{"formula": "rhombohedral Ge3Si3N8", "sg": "R3", "case": "+1% biaxial strain in the (0001) plane", "xc": "PBE", "mean in-plane stress, positive in tension [GPa]": 4.825}
{"formula": "β-GaAlO3", "sg": "C2/m", "xc": "rSCAN", "calculated band gap [eV]": 3.80, "experiment": "GaAlO3 (alloy, R-3c): band gap = 6.45 eV (film, XPS energy-loss onset)"}
{"formula": "tetragonal Ca2CuFeO4", "sg": "P4/mmm", "case": "+1.2% biaxial strain in the (001) plane", "xc": "PBEsol", "strain normal to the (001) plane [%]": -0.540}
{"formula": "tetragonal Ta3Ru5B2", "sg": "P4/mbm", "case": "-1.2% uniaxial strain along [110]", "xc": "PBE", "calculated band gap [eV]": 0.00}